Computed values

At the HSE06+D3(BJ) level, ZrVS<sub>2</sub>Se<sub>2</sub> (space group P-6m2, no. 187) shows a calculated band gap E<sub>g</sub> of 0.0 eV.
According to LDA, Y3PSb2 (space group P-3m1) (+1.5% biaxial strain in the (0001) plane) has a calculated band gap E<sub>g</sub> of 0.0 eV.
In the lab, unstrained MnS2 (Pa-3) shows a band gap of 2.0 eV (approximate value quoted from Zhou et al.). At the LDA level, MnS<sub>2</sub> (space group P-3m1, no. 164) ((0001) biaxial strain, ε<sub>∥</sub> = +3.6%, ε<sub>⊥</sub> = 0) shows a calculated band gap E<sub>g</sub> of 0.0 eV.
Experiment gives UNi2Si2 (I4/mmm) a band gap of 0 eV (ThCr2Si2 type, a metal, no gap). According to r2SCAN, UNi<sub>2</sub>Si<sub>2</sub> (space group I4/mmm, no. 139) has a calculated band gap E<sub>g</sub> of 0.0 eV.
When Ni3Sn (P63/mmc) at ambient pressure is measured, the band gap is 0 eV (a metal, no gap). At the r2SCAN level, D019 Ni<sub>3</sub>Sn (at 8 GPa) shows a calculated band gap E<sub>g</sub> of 0.0 eV.
According to MS-PBEl, Zr2VMnGe2 (space group P-4m2) (remark: doubtful) has a calculated band gap E<sub>g</sub> of 0.0 eV.
According to HSE06, AgAlSiS<sub>4</sub> (space group I-4, no. 82) has a calculated band gap E<sub>g</sub> of 4.1 eV.
In experiments on unstrained CdTeMoO6 (tetragonal, P-421m), the band gap is 3.59 eV. According to HSE06, CdTeMoO<sub>6</sub> (space group P-42<sub>1</sub>m, no. 113) (under uniaxial strain of +3% in the [110] direction, other dimensions fixed) has a calculated band gap E<sub>g</sub> of 4.3 eV.
At the DD-r2SCANH level, ZrGeO4 (space group Cm) (on the lattice of TiGeO4) shows a calculated band gap E<sub>g</sub> of 6.3 eV.
According to HSE06, Sn3Si4C5 (space group P3m1) has a calculated band gap E<sub>g</sub> of 0.0 eV.
According to r2SCAN, V<sub>2</sub>CrMo (space group P4/mmm, no. 123) (in the V<sub>2</sub>CrMn lattice) has a calculated band gap E<sub>g</sub> of 0.0 eV.
Experiment gives unstrained Cr2N (P-31m) a band gap of 0 eV (metallic, no gap). At the PBEsol+DMFT level, beta-Cr<sub>2</sub>N (ε_[1-100] = +3%, uniaxial) shows a calculated band gap E<sub>g</sub> of 0.0 eV.
At the HSE06 level, Ir3Si4 (space group R-3m) shows a calculated band gap E<sub>g</sub> of 0.0 eV.
According to mBEEF, Mo<sub>3</sub>Ru<sub>3</sub>Ga<sub>2</sub> (space group R3m, no. 160) has a calculated band gap E<sub>g</sub> of 0.0 eV.
At the HSE06 level, TaAu3 (space group Fm-3m) shows a calculated band gap E<sub>g</sub> of 0.0 eV.
At the PBE0-1/3 level, Zn<sub>3</sub>Se<sub>2</sub>Te (space group I-4m2, no. 119) (ε_[100] = +2%, uniaxial) shows a calculated band gap E<sub>g</sub> of 3.1 eV.
According to TPSS, Cu<sub>2</sub>AlBO<sub>4</sub> (space group I-4, no. 82) has a calculated band gap E<sub>g</sub> of 0.1 eV.
Experiment gives Ba2BiTaO6 (R-3) a band gap of 3.2 eV (film, 40 nm, optical absorption). According to PBEsol, Ba<sub>2</sub>BiTaO<sub>6</sub> (space group R-3, no. 148) ([1-100]–[0001] shear strain: +1.2%) has a calculated band gap E<sub>g</sub> of 2.4 eV.
At the BEEF-vdW level, C12H12Br2Cl2CuN2 (space group P-1) (+3% biaxial strain in the (001) plane) shows a calculated band gap E<sub>g</sub> of 0.8 eV.
At the PBEsol level, Co2AgAl3 (space group P3m1) shows a calculated band gap E<sub>g</sub> of 0.0 eV.
At the rVV10 level, CS<sub>2</sub> (space group Pnma, no. 62) shows a calculated band gap E<sub>g</sub> of 2.6 eV.
At the BLYP level, LaCrC<sub>2</sub> (space group Amm2, no. 38) (at 8 GPa) shows a calculated band gap E<sub>g</sub> of 0.0 eV.
According to PBEsol, Ag<sub>2</sub>As<sub>2</sub>S<sub>7</sub> (space group C2/m, no. 12) has a calculated band gap E<sub>g</sub> of 0.0 eV.
According to HSEsol+SOC, C<sub>6</sub>H<sub>5</sub>I<sub>2</sub>N (space group P2<sub>1</sub>2<sub>1</sub>2<sub>1</sub>, no. 19) ((010) biaxial strain, ε<sub>∥</sub> = +2%, ε<sub>⊥</sub> = 0) has a calculated band gap E<sub>g</sub> of 3.7 eV.
At the mBJ level, Ba<sub>2</sub>MgN<sub>6</sub>Si<sub>6</sub>O<sub>6</sub> (space group R-3, no. 148) shows a calculated band gap E<sub>g</sub> of 6.1 eV.
At the PBEsol+DMFT level, Mn3AlB4 (space group Pmmm) (+2% biaxial strain in the (001) plane) shows a calculated band gap E<sub>g</sub> of 0.0 eV.
At the LDA level, Fe<sub>2</sub>Pt (space group Fd-3m, no. 227) (moments aligned in the same direction) shows a calculated band gap E<sub>g</sub> of 0.0 eV.
At the GLLB-SC level, Ca<sub>2</sub>BiInS<sub>5</sub> (space group Cmc2<sub>1</sub>, no. 36) (at 6 GPa) shows a calculated band gap E<sub>g</sub> of 2.6 eV.
According to r2SCAN, MgAl<sub>2</sub>SiO<sub>6</sub> (space group R3, no. 146) has a calculated band gap E<sub>g</sub> of 7.0 eV.
At the HSE06 level, NbMnIrAl (space group F-43m, no. 216) (remark: doubtful) shows a calculated band gap E<sub>g</sub> of 0.8 eV.
According to HSE06, Mg<sub>2</sub>CdZn<sub>2</sub>Se<sub>5</sub> (space group I-4m2, no. 119) (ε_[100] = +2.4%, uniaxial) has a calculated band gap E<sub>g</sub> of 2.5 eV.
According to LDA, ZrCuSiP (space group P4/nmm) has a calculated band gap E<sub>g</sub> of 0.0 eV.